DFT results

* B2 ZnCu: DFT-PBEsol ρ 8.755 g/cm^3, average nearest-neighbour interatomic distance 2.514 Å, length of lattice vector a 2.902 Å, average nearest-neighbor distance at the 8-coordinate Cu site 2.514 Å [experimental value: density 8.32 g/cm³ (zhanghengite, calculated from X-ray cell), a = 2.95 Å (β' (β-brass), CsCl type, 298 K)]
* TlAlAs2 (P4/mmm): DFT-PBEsol ρ 7.474 g/cm^3, average nearest-neighbour interatomic distance 2.789 Å, length of lattice vector a 3.504 Å, lattice constant c 6.898 Å, average nearest-neighbor distance at the 8-coordinate Al site 2.784 Å
* AgTh₂ (I4/mcm, No. 140): DFT-r2SCAN ρ 11.29 g/cm^3, average nearest-neighbour interatomic distance 3.119 Å, length of lattice vector a 7.610 Å, lattice constant c 5.811 Å, average nearest-neighbor distance at the 2-coordinate Ag site 2.905 Å [experimental value: a = 7.591, c = 5.844 Å (diffraction)]
* Zr2NbC3 (P-3m1): DFT-PBE ρ 6.951 g/cm^3, average nearest-neighbour interatomic distance 2.300 Å, length of lattice vector a 3.272 Å, lattice constant c 8.025 Å, average nearest-neighbor distance at the 6-coordinate Zr site 2.337 Å
* SnHf₃S₈ (P4̄m2, No. 115): DFT-PBE ρ 5.964 g/cm^3, average nearest-neighbour interatomic distance 2.519 Å, length of lattice vector a 4.374 Å, lattice constant c 13.25 Å, average nearest-neighbor distance at the 4-coordinate Sn site 2.570 Å
* AgIn (R-3m): DFT-PBEsol ρ 9.317 g/cm^3, average nearest-neighbour interatomic distance 2.936 Å, length of lattice vector a 3.154 Å, lattice constant c 13.82 Å, average nearest-neighbor distance at the 6-coordinate Ag site 2.936 Å
* ZnK₆S₄ (P6₃mc, No. 186): DFT-r2SCAN ρ 2.244 g/cm^3, average nearest-neighbour interatomic distance 2.819 Å, length of lattice vector a 9.790 Å, lattice constant c 7.634 Å, S-site bond distance averaged over the first neighbor shell 2.415 Å [experimental value: a = 9.779, c = 7.623 Å (powder X-ray diffraction)]
* HfSnO4 (R-3m): DFT-PBEsol ρ 9.272 g/cm^3, average nearest-neighbour interatomic distance 2.171 Å, length of lattice vector a 3.518 Å, lattice constant c 18.11 Å, average nearest-neighbor distance at the 8-coordinate Sn site 2.198 Å